Computed values

Task: estimate the LDA result for In5ScN6 [Pmm2].
Answer: computed smallest direct gap 0.204 eV

Task: estimate the HSE06@PBE result for Pb2HfGeN4 [Cm] (uniaxial strain ε = +3% along [100]).
Answer: computed smallest direct gap 3.106 eV

Task: estimate the GFN1-xTB (tight binding) result for α-Si3N4 (uniaxial strain ε = -2% along [1-100]).
Answer: computed smallest direct gap 5.306 eV
In experiments on unstrained Si3N4 (P31c), the optical gap is 5.6 eV (powder, diffuse reflectance edge).

Task: estimate the HSE result for Sr2ScTaO6 [P4/mmm].
Answer: computed smallest direct gap 2.837 eV

Q: What does HSE06@PBE give for MgZn2S3 [P3m1] (at 2 GPa)?
A: The computed smallest direct gap is 3.473 eV.

Q: What does PBE0 give for Mg2TeS [P-4m2]?
A: The computed smallest direct gap is 3.232 eV.

Q: What does HSE give for HfPtS4 [P2/m]?
A: The computed smallest direct gap is 1.875 eV.

Q: What does PBE0@PBE give for cubic Sr2ZnMoO6 (+2.25% biaxial strain parallel to (110))?
A: The computed smallest direct gap is 4.805 eV.

Task: estimate the HSE06@PBE result for h-BN [P63/mmc] (-0.5% biaxial strain parallel to (0001)).
Answer: computed smallest direct gap 4.896 eV
As measured, BN (hexagonal (layered), P63/mmc) has a smallest direct gap of 6.42 eV (film, 300 K, photocurrent excitation spectroscopy).

Q: What does HSE06@PBE give for Sn2GeSiO8 [Cmm2] (-3.6% biaxial strain in the (010) plane)?
A: The computed smallest direct gap is 4.113 eV.

Q: What does GW (G0W0@PBE) give for zinc-blende GaSb [F-43m]?
A: The computed smallest direct gap is 0.992 eV.
As measured, it has a band gap of 0.72 eV (cubic, 300 K).

Q: What does PBE0@PBE give for CdSn3O4 [P4mm]?
A: The computed smallest direct gap is 2.423 eV.

Q: What does HSE06@PBE give for hexagonal CdS (uniaxial strain ε = -2.4% along [0001])?
A: The computed smallest direct gap is 2.167 eV.
When unstrained CdS (wurtzite, P63mc) is measured, the band gap is 2.45 eV.

Q: What does HSE give for PbSnO3 [P4mm]?
A: The computed smallest direct gap is 2.857 eV.
In the lab, PbSnO3 (Fd-3m) shows a band gap of 2.8 eV (powder, UV-vis diffuse reflectance).

Task: estimate the GGA-PBE result for a sheet of HfSSe (+0.75% biaxial strain in its plane).
Answer: computed smallest direct gap 1.647 eV

Task: estimate the HSE result for wurtzite BP.
Answer: computed smallest direct gap 3.668 eV
As measured, BP (F-43m) has a smallest direct gap of 4.25 eV (film, photo- and electroreflectance).